Computed values

crystal  symmetry  case  experimental value  functional  result
α-cristobalite SiO$_{2}$  No. 92  at a pressure of 1.5 GPa  SiO2 (cristobalite, P41212) at ambient pressure: density 2.26 g/cm³ (X-ray density, phase in fly ash sintered at 1200 C, X-ray diffraction); SiO2 (α-cristobalite, P41212) at ambient pressure: a = 4.971, c = 6.928 Å (296 K)  DFT (PBEsol)  a 4.897 angstrom; c lattice constant 6.743 angstrom; density 2.468 g/cm³; mean nearest-neighbour (NN) spacing 1.621 angstrom; shortest O–neighbor distance in the first coordination shell 1.621 angstrom; d$_{max}$ from O to its first coordination shell 1.622 angstrom
gersdorffite (NiAsS)  No. 198  -  a = 5.69 Å (F0_1 (cobaltite/ullmannite group, listed as F1)), density 5.964 g/cm³ (gersdorffite, 299 K, X-ray diffraction)  DFT (PBEsol)  a 5.611 angstrom; density 6.229 g/cm³; mean nearest-neighbour (NN) spacing 2.310 angstrom
2H-ZnSe  -  at a pressure of 2 GPa  ZnSe (wurtzite, P63mc) at ambient pressure: a = 4.003, c = 6.54 Å, density 5.26 g/cm³ (300 K)  DFT (PBEsol)  a 3.941 angstrom; c lattice constant 6.482 angstrom; density 5.500 g/cm³; mean nearest-neighbour (NN) spacing 2.418 angstrom; shortest Zn–neighbor distance in the first coordination shell 2.418 angstrom; d$_{max}$ from Zn to its first coordination shell 2.422 angstrom
ZnAl$_{2}$O$_{4}$ spinel  No. 227  -  a = 8.1 Å (H1_1 (spinel type), diffraction), density 4.607 g/cm³ (spinel, calculated from cell)  DFT (PBEsol)  a 8.098 angstrom; density 4.586 g/cm³; mean nearest-neighbour (NN) spacing 1.923 angstrom; shortest Al–neighbor distance in the first coordination shell 1.918 angstrom; d$_{max}$ from Al to its first coordination shell 1.918 angstrom
rock-salt NaF  -  at a pressure of 6 GPa  NaF (Fm-3m) at ambient pressure: a = 4.62 Å (298 K), density 2.79 g/cm³ (293 K)  DFT (PBEsol)  a 4.482 angstrom; density 3.098 g/cm³; mean nearest-neighbour (NN) spacing 2.241 angstrom; shortest Na–neighbor distance in the first coordination shell 2.241 angstrom; d$_{max}$ from Na to its first coordination shell 2.241 angstrom; volumetric strain -9.178 %
chalcopyrite LiGaTe2  I-42d  -  a = 6.338, c = 11.701 Å (chalcopyrite, 300 K, powder XRD)  DFT (PBEsol)  a 6.319 angstrom; c lattice constant 11.76 angstrom; density 4.693 g/cm³; mean nearest-neighbour (NN) spacing 2.649 angstrom; shortest Te–neighbor distance in the first coordination shell 2.623 angstrom; d$_{max}$ from Te to its first coordination shell 2.728 angstrom
NaCl-type SrS  -  at a pressure of 1 GPa  SrS (Fm-3m) at ambient pressure: a = 6.02 Å (298 K); SrS (NaCl type, Fm-3m) at ambient pressure: density 3.7 g/cm³  DFT (PBEsol)  a 5.941 angstrom; density 3.792 g/cm³; mean nearest-neighbour (NN) spacing 2.970 angstrom; shortest Sr–neighbor distance in the first coordination shell 2.970 angstrom; d$_{max}$ from Sr to its first coordination shell 2.970 angstrom; volumetric strain -1.791 %
hexagonal WC  -  -  a = 2.91 Å (hP2), density 15.7 g/cm³ (simple hexagonal)  DFT (PBEsol)  a 2.898 angstrom; c lattice constant 2.827 angstrom; density 15.81 g/cm³; mean nearest-neighbour (NN) spacing 2.191 angstrom; shortest C–neighbor distance in the first coordination shell 2.191 angstrom; d$_{max}$ from C to its first coordination shell 2.191 angstrom
PtS  No. 131  at a pressure of 6 GPa  PtS (P42/mmc) at ambient pressure: density 10.04 g/cm³ (300 K); PtS (tetragonal, P42/mmc) at ambient pressure: a = 3.47, c = 6.109 Å  DFT (PBEsol)  a 3.402 angstrom; c lattice constant 6.073 angstrom; density 10.73 g/cm³; mean nearest-neighbour (NN) spacing 2.280 angstrom; shortest Pt–neighbor distance in the first coordination shell 2.280 angstrom; d$_{max}$ from Pt to its first coordination shell 2.280 angstrom
MgTe  F-43m  -  a = 6.42 Å (zincblende); MgTe (phase not stated): density 3.86 g/cm³  DFT (PBEsol)  a 6.441 angstrom; density 3.776 g/cm³; mean nearest-neighbour (NN) spacing 2.789 angstrom; average distance from Mg to its 4 nearest neighbors 2.789 angstrom
rock-salt SnTe  No. 225  -  a = 6.327 Å (NaCl type, 300 K, Sn-saturated), density 6.45 g/cm³ (298 K)  DFT (PBEsol)  a 6.266 angstrom; density 6.649 g/cm³; mean nearest-neighbour (NN) spacing 3.133 angstrom; average distance from Sn to its 6 nearest neighbors 3.133 angstrom
PtCu$_{3}$  No. 221  at a pressure of 3 GPa  PtCu3 (ordered Cu3Au type, Pm-3m) at ambient pressure: a = 3.682 Å  DFT (PBEsol)  a 3.652 angstrom; density 13.15 g/cm³; mean nearest-neighbour (NN) spacing 2.582 angstrom; shortest Pt–neighbor distance in the first coordination shell 2.582 angstrom; d$_{max}$ from Pt to its first coordination shell 2.582 angstrom; volumetric strain -1.440 %
Pb$_{2}$SnS$_{2}$Se  No. 139  -  -  DFT (PBEsol)  a 4.178 angstrom; c lattice constant 17.75 angstrom; density 7.248 g/cm³; mean nearest-neighbour (NN) spacing 2.921 angstrom; shortest S–neighbor distance in the first coordination shell 2.886 angstrom; d$_{max}$ from S to its first coordination shell 2.970 angstrom
rock-salt MgS  Fm-3m  -  a = 5.19 Å (cF8), density 2.68 g/cm³ (cubic, 298 K)  DFT (PBEsol)  a 5.180 angstrom; density 2.694 g/cm³; mean nearest-neighbour (NN) spacing 2.590 angstrom; shortest S–neighbor distance in the first coordination shell 2.590 angstrom; d$_{max}$ from S to its first coordination shell 2.590 angstrom
zinc-blende BP  F-43m  +1.5% uniaxial strain along [111]  unstrained BP (F-43m): density 2.9 g/cm³; unstrained BP (zincblende, F-43m): a = 4.538 Å (298 K)  DFT (PBEsol)  a 4.537 angstrom; density 2.973 g/cm³; mean nearest-neighbour (NN) spacing 1.960 angstrom; shortest P–neighbor distance in the first coordination shell 1.960 angstrom; d$_{max}$ from P to its first coordination shell 1.978 angstrom; average Poisson strain -0.132 %
BeZnSeTe  R3m  -1% biaxial strain in the (0001) plane  -  DFT (PBEsol)  a 3.936 angstrom; c lattice constant 19.52 angstrom; density 5.343 g/cm³; mean nearest-neighbour (NN) spacing 2.316 angstrom; shortest Se–neighbor distance in the first coordination shell 2.208 angstrom; d$_{max}$ from Se to its first coordination shell 2.429 angstrom